With WC, we obtain for β-cobalt a V/N of 10 A^3/atom. Experimentally, Co (Fm-3m) has a volume of 11.17 Å³/atom (diffraction).
Calculations on GeSbSe [Pnna, orthorhombic] with PBE+D3(BJ) yield a calculated minimum direct band gap of 0.836 eV.
With DFT (LDA), we obtain for BN [P-6m2] a minimum optical phonon frequency ω_min at the Γ point (imaginary modes negative) of 54.02 cm⁻¹.
With DFT (LDA), we obtain for MgInGaO4 [Imma] (remark: doubtful: it includes the strain energy of another functional's geometry) an enthalpy of formation of -2.3 eV/atom.